| compound | symmetry | system | functional | remark | result | experiment |
|---|---|---|---|---|---|---|
| cubic rhenium(VI) oxide | - | initially R-3c | DFT (PBEsol) | - | energy relative to the Pm-3m phase -4.28 meV atom⁻¹ | - |
| SnSi5C6 | P31m | - | DFT (PBEsol) | - | minimum optical phonon frequency ω<sub>min</sub> at the Γ point (imaginary modes negative) 186.3 cm-1; average high-frequency dielectric constant 7.679; static refractive index n(0) averaged over directions 2.771; refractive index difference n<sub>e</sub> − n<sub>o</sub> 0.063 | - |
| indium mononitride | Fm-3m | in the YN lattice | MACE-MPA-0 (machine-learned potential) | - | incompressibility 90 GPa | unstrained InN (rocksalt, Fm-3m): bulk modulus = 170 GPa |
| WNb | Cmmm | - | DFT (PBEsol) | doubtful: it includes the strain energy of another functional's geometry | enthalpy of formation -0.05 eV/atom | - |
| Ir<sub>2</sub>Co<sub>3</sub>Si<sub>10</sub> | C2/m | - | DFT (PBEsol) | - | volume 13.5 Å³/atom | - |
| double perovskite cesium sodium indium chloride | - | (001) biaxial strain, ε = +0.8% | DFT (PBEsol) | doubtful | harmonic mean of the directional hole effective masses 1.618 m_e | - |
| SnTiS<sub>4</sub> | - | freestanding sheet | WC | - | electron work function 6.30 eV | - |
| Al<sub>3</sub>NPAs | P3m1 | -0.75% uniaxial strain parallel to [0001] | HSE03 | - | theoretical energy gap 0.00 eV | - |
| Ni | Fm-3m | - | rSCAN | - | total magnetic moment per atom 0.70 μ_B/atom | saturation moment per atom = 0.6 μB (fcc) |
| HgCaOS | P6<sub>3</sub>mc | - | DFT (PBEsol) | - | minimum optical phonon frequency ω<sub>min</sub> at the Γ point (imaginary modes negative) 20.06 cm-1 | - |
| NiVP<sub>2</sub>S<sub>6</sub> | C2 | - | rVV10 | - | enthalpy of formation -0.48 eV/atom | - |
| Co<sub>2</sub>Cu<sub>2</sub>AsSb | P4mm | - | DFT (PBE) | - | average DOS within approximately ±0.2 eV of the Fermi level 0.763 states/eV per atom; spin polarization around the Fermi energy 18.14 %; maximum site-projected spin moment 0.241 μ_B | - |
| CuGa<sub>2</sub> | P4/mmm | - | DFT (PBE) | without LO-TO splitting | highest Γ-point phonon frequency 219 cm-1 | - |
| ordered W<sub>0.5</sub>Mo<sub>0.5</sub>Se<sub>2</sub> | - | freestanding sheet | DFT (PBEsol) | - | VBM depth below vacuum 5.26 eV | - |
| face-centered cubic gold | - | (001) biaxial strain, ε = -2.25% | DFT (PBEsol) | - | calculated density 19.36 g/cm^3; average nearest-neighbor distance ⟨d<sub>NN</sub>⟩ 2.821 Å; minimum distance from Au to its nearest neighbors 2.821 Å; d<sub>max</sub> from Au to its first coordination shell 2.913 Å; relative change in the (001) interplanar spacing 3.998 % | unstrained Au (fcc, Fm-3m): density = 19.32 g/cm³ (273 K) |
| CoTiGe | P-62m | (11-20) biaxial strain, ε = +1.2% | DFT (PBE) | - | total magnetic moment per atom 0.07 μ_B/atom | - |
| NiPdB | Pmn2<sub>1</sub> | - | DFT (PBE) | - | enthalpy of formation -0.16 eV/atom | - |
| CdMgSSe | P3m1 | (10-10) biaxial strain, ε = -0.8% | DFT (PBE) | - | unit-cell edge length c 6.810 Å; calculated density 3.934 g/cm^3; average nearest-neighbor distance ⟨d<sub>NN</sub>⟩ 2.546 Å; minimum distance from Cd to its nearest neighbors 2.559 Å; d<sub>max</sub> from Cd to its first coordination shell 2.633 Å; relative change in the (10-10) interplanar spacing 0.817 % | - |
| ordered Sn<sub>0.375</sub>Ge<sub>0.375</sub>Si<sub>0.25</sub> | P3m1 | - | DFT (PBE) | doubtful: it includes the strain energy of another functional's geometry | enthalpy of formation 0.10 eV/atom | - |
| SnAg<sub>2</sub>Au | P-6m2 | - | DFT (PBEsol) | - | average DOS within approximately ±0.2 eV of the Fermi level 0.428 states/eV per atom; mean Fermi speed 9.589 10⁵ m/s | - |
| SnZrSr<sub>2</sub>O<sub>6</sub> | Fm-3m | - | revTPSS | doubtful: it includes the strain energy of another functional's geometry | energy relative to the Pmm2 phase -16.75 meV atom⁻¹ | - |
| ordered CdS<sub>0.75</sub>Se<sub>0.25</sub> | Amm2 | -1.5% uniaxial strain parallel to [010] | Stillinger-Weber (force field) | - | strain energy 1.866 meV atom⁻¹; uniaxial stress σ (positive in tension) -1.541 GPa | - |
| Ni<sub>9</sub>Pt<sub>2</sub>Fe | P4/mmm | - | DFT (PBE) | - | total magnetic moment per atom 0.79 μ_B/atom | - |
| ordered Sn<sub>0.5</sub>Ge<sub>0.5</sub>Te | Pmc2<sub>1</sub> | - | rev-vdW-DF2 | doubtful | average DOS within approximately ±0.2 eV of the Fermi level 0.025 states/eV per atom | - |
| ZnCdMgO<sub>3</sub> | Cm | (001) biaxial strain, ε = +0.5% | HSE06@PBE | - | theoretical direct gap E<sub>g</sub>,dir 2.304 eV | - |
| SnGeSi<sub>2</sub>O<sub>8</sub> | P1 | - | HSE06@PBE | - | theoretical energy gap 4.88 eV | - |
| tungsten(IV) oxide | R3m | - | DFT-LDA | - | volume 11.1 Å³/atom | WO2 (P21/c): volume = 11.09 Å³/atom (diffraction) |
| B<sub>2</sub>NP | Cm | (001) biaxial strain, ε = +1.5% | DFT (PBEsol) | - | average electron effective mass 0.45 m_e | - |
| titanium disulphide | P-3m1 | +2.4% biaxial strain parallel to (0001), zero out-of-plane strain | PBE+D3(BJ) | - | average nearest-neighbor distance ⟨d<sub>NN</sub>⟩ 2.428 Å; minimum distance from S to its nearest neighbors 2.428 Å; d<sub>max</sub> from S to its first coordination shell 2.428 Å | - |
| magnesium germanium nitride | R3m | (0001) biaxial strain, ε = +1.6% | r2SCAN meta-GGA | - | minimum optical phonon frequency ω<sub>min</sub> at the Γ point (imaginary modes negative) 166.0 cm-1 | - |
| Al2AsSb | P3m1 | - | DFT (PBEsol) | - | speed of sound (shear waves, polycrystal) 2.826 km/s; Debye temperature from elastic constants 316.2 K | - |
| Lu<sub>2</sub>ZnO<sub>4</sub> | I4/mmm | - | DFT (PBEsol) | - | enthalpy of formation -2.63 eV/atom | - |